r²SCAN+rVV10 gives Ga3IrSe3 (Cm, #8) a formation enthalpy of -0.61 eV per atom. r²SCAN+D4 gives Br6Nb2Ti (P1, #1) a formation enthalpy of -1.13 eV per atom. r2SCAN predicts that Li2PbZn (F-43m, #216) has a magnetic moment of 0.00 μB per atom. r²SCAN+U predicts that Li5V3O8 (C2/m) has a volume of 8.5 Å^3/atom. PBE predicts that BBeNiTm (P2_12_12_1, #19) (remark: 4f moments left out) has a magnetic moment of 0.00 μB per atom. r²SCAN+U predicts that Na2Mn5O10 (C2/m) has a formation enthalpy of -1.95 eV per atom. r²SCAN+rVV10 gives Mn3Na2O7 (P-1, #2) a formation enthalpy of -2.11 eV per atom. r2SCAN predicts that beta-GaO(OH) (Pmn21) has a calculated density of 5.41 g/cc, a formation energy with respect to competing phases of 14 meV atom⁻¹ and an atomization energy per atom of 4.42 eV per atom. Experiment gives GaO(OH) (orthorhombic, Pnma) a density of 5.2 g/cm³. PBE gives Ba2O5Re (Cmcm, #63) (nonmagnetic calculation) a theoretical band gap E_g of 0.00 eV. PBE predicts that BOsW (Pnma, #62) has a volume of 12.1 Å^3/atom. r2SCAN predicts that BIrV (P-62m, #189) (nonmagnetic calculation) has a calculated density of 12.81 g/cc, an atomization energy per atom of 6.58 eV per atom and a Fermi-level density of states of 0.88 per eV per atom. PBE predicts that Fe4NdP12 (Im-3, #204) has a volume of 14.0 Å^3/atom. In experiments on Fe4NdP12 (Im-3), the volume is 14.00 Å³/atom (diffraction). r²SCAN+rVV10 gives NiS3 (Pnnm, #58) a calculated density of 3.91 g/cc, an atomization energy per atom of 3.84 eV per atom and a Fermi-level density of states of 0.255 per eV per atom. PBE gives LiMgSn (F-43m) a magnetic moment of 0.00 μB per atom. r²SCAN+U, with Eu²⁺ and U = 5 eV predicts that B2EuF2O3 (P2_1, #4) has a position of the lowest unoccupied 4f level (r2SCAN+U) of 13.6 eV and an energy position of the topmost occupied 4f state from r²SCAN+U of 2.8 eV. r2SCAN predicts that Ca2PbSnTe4 (P4/mmm, #123) has a K_0 of 42 GPa.